First-principles data

Compound & Symmetry & Case & Functional & Remark & Result & measured \\
\hline
Ag$_2$CdGeS$_4$ & #33 & Sn substituting for Ge (SnGe), 1 out of 4 & HSE06 & - & computed width of the largest electronic gap close to E$_F$ 1.904 eV; computed energy separation between the highest filled and lowest empty states 1.904 eV & undoped Ag2CdGeS4 (orthorhombic, Pna2_1, Pna21): band gap 2.32 eV \\
BaLaZnNbO6 & P1 & S substituting for O (site 3 of 6), 1 in 24 & HSE06 & - & computed width of the largest electronic gap close to E$_F$ 4.421 eV; computed energy separation between the highest filled and lowest empty states 4.421 eV & - \\
C$_2$CuRb & #131 & neutral C vacancy (VC), calculated in a cell of 32 atoms & r2SCAN+D3(BJ)-ATM & - & computed width of the largest electronic gap close to E$_F$ 1.585 eV; computed energy separation between the highest filled and lowest empty states 1.585 eV & - \\
BaAlBO3F2 & P63/m & neutral Al vacancy, 48-atom cell & DD-r2SCANH & doubtful & computed width of the largest electronic gap close to E$_F$ 5.159 eV & undoped BaAlBO3F2 (P-62c): optical gap 7.52 eV (UV absorption edge) \\
ordered Hg$_{0.25}$Zn$_{0.75}$S & #160 & neutral Hg-on-Zn antisite defect (HgZn) (site 2 of 6), calculated in a cell of 48 atoms & PBEsol & - & computed width of the largest electronic gap close to E$_F$ 0.368 eV; computed energy separation between the highest filled and lowest empty states 0.368 eV & - \\
TlBi2Cl7 & P-1 & neutral Cl vacancy (site 2 of 7), 40-atom cell & HSE06 & - & computed width of the largest electronic gap close to E$_F$ 1.998 eV; computed energy separation between the highest filled and lowest empty states 1.681 eV; cell spin magnetic moment 1 μ_B; largest atomic spin magnetic moment 0.386 μ_B & - \\
Al$_2$CaO$_4$ & #11 & Zn substituting for Ca (ZnCa), 1 out of 4 & DD-PBE0 & - & computed width of the largest electronic gap close to E$_F$ 7.147 eV; computed energy separation between the highest filled and lowest empty states 7.147 eV & - \\
Al$_5$As$_3$GaSb$_3$ & #6 & Ti substituting for Al (TiAl) (site 2 of 5), 1 out of 20 & HSE06 & - & computed width of the largest electronic gap close to E$_F$ 1.252 eV; computed energy separation between the highest filled and lowest empty states 1.252 eV; cell spin magnetic moment 1 μ_B; largest atomic spin magnetic moment 0.907 μ_B & - \\
Ba$_2$MnO$_6$U & #225 & neutral Mn vacancy (VMn), calculated in a cell of 40 atoms & PBEsol+U+SOC & doubtful: the moment doesn't fit the electron count, so bands are partly filled on this k-mesh & computed width of the largest electronic gap close to E$_F$ 0.931 eV; computed energy separation between the highest filled and lowest empty states 0.000 eV & - \\
Cu$_2$HfSe$_3$ & #11 & neutral Se vacancy (VSe) (next to 3 Cu and 1 Hf), calculated in a cell of 24 atoms & rVV10 & - & computed width of the largest electronic gap close to E$_F$ 0.708 eV; computed energy separation between the highest filled and lowest empty states 0.708 eV & - \\
ordered In$_{0.125}$Ga$_{0.75}$Al$_{0.125}$N & #156 & neutral N vacancy (VN) (site 7 of 8), calculated in a cell of 48 atoms & HSE06 & - & computed width of the largest electronic gap close to E$_F$ 1.835 eV; computed energy separation between the highest filled and lowest empty states 0.000 eV & - \\
Pb4Hf3TiO12 & Pm & Al substituting for Pb (site 3 of 3), 1 in 8 & HSE06 & - & computed width of the largest electronic gap close to E$_F$ 2.117 eV; computed energy separation between the highest filled and lowest empty states 1.795 eV; cell spin magnetic moment 1 μ_B; largest atomic spin magnetic moment 0.130 μ_B & - \\
CdCu$_2$S$_4$Si & #31 & As substituting for Cu (AsCu), 1 out of 8 & HSE06 & - & computed width of the largest electronic gap close to E$_F$ 1.899 eV; computed energy separation between the highest filled and lowest empty states 1.899 eV & undoped CdCu2S4Si (wurtz-stannite, Pmn21): band gap 2.45 eV (300 K, indirect) \\
MgSSe$_5$Zn$_5$ & #8 & neutral Se vacancy (VSe) (site 3 of 5), calculated in a cell of 36 atoms & HSE06 & doubtful: the k-mesh, or the interpolation on it, may be too coarse & computed width of the largest electronic gap close to E$_F$ 2.589 eV; computed energy separation between the highest filled and lowest empty states 2.589 eV & - \\
ClLuO$_4$W & #2 & neutral Lu vacancy (VLu), calculated in a cell of 42 atoms & LDA & - & computed width of the largest electronic gap close to E$_F$ 2.074 eV; computed energy separation between the highest filled and lowest empty states 0.174 eV & - \\
O$_4$VY & #141 & - & HSE06 & - & computed width of the largest electronic gap close to E$_F$ 4.565 eV; computed energy separation between the highest filled and lowest empty states 4.565 eV & band gap 3.8 eV (zircon, single crystal, optical absorption and reflectance) \\
Ag$_2$BS$_4$Sb & #31 & neutral S vacancy (VS) (site 1 of 3), calculated in a cell of 32 atoms & PBE0-1/3 & - & computed width of the largest electronic gap close to E$_F$ 2.427 eV; computed energy separation between the highest filled and lowest empty states 2.427 eV & - \\
delafossite CuLaO$_2$ & #166 & vanadium substituting for Cu, 1 out of 8 & PBEsol0 & - & computed width of the largest electronic gap close to E$_F$ 1.820 eV; computed energy separation between the highest filled and lowest empty states 1.820 eV; cell spin magnetic moment 2 μ_B & - \\
BCuS$_2$ & #122 & - & revPBE0 & - & computed width of the largest electronic gap close to E$_F$ 3.519 eV; computed energy separation between the highest filled and lowest empty states 3.519 eV & band gap 3.61 eV (powder, UV-Vis diffuse reflectance) \\
BrSbSr$_2$ & #166 & - & RS-DDH & - & computed width of the largest electronic gap close to E$_F$ 1.766 eV; computed energy separation between the highest filled and lowest empty states 1.766 eV & - \\
AlIn$_3$N$_6$Sc$_2$ & #10 & - & r2SCAN & - & computed width of the largest electronic gap close to E$_F$ 1.438 eV; computed energy separation between the highest filled and lowest empty states 1.438 eV & - \\
IO$_3$Se$_8$Te$_3$ & #1 & middle pair & PBE0 & - & computed width of the largest electronic gap close to E$_F$ 2.313 eV; computed energy separation between the highest filled and lowest empty states 2.313 eV & - \\
ordered MgSn$_{0.5}$Si$_{0.5}$N$_2$ & #17 & neutral N vacancy (VN) (next to 1 Si), calculated in a cell of 32 atoms & DD-r2SCANH & - & computed width of the largest electronic gap close to E$_F$ 1.750 eV; computed energy separation between the highest filled and lowest empty states 1.442 eV; cell spin magnetic moment 1 μ_B; largest atomic spin magnetic moment 0.104 μ_B & - \\
In3Al4P2As5 & P1 & - & HSE06 & - & computed width of the largest electronic gap close to E$_F$ 1.934 eV; computed energy separation between the highest filled and lowest empty states 1.934 eV & - \\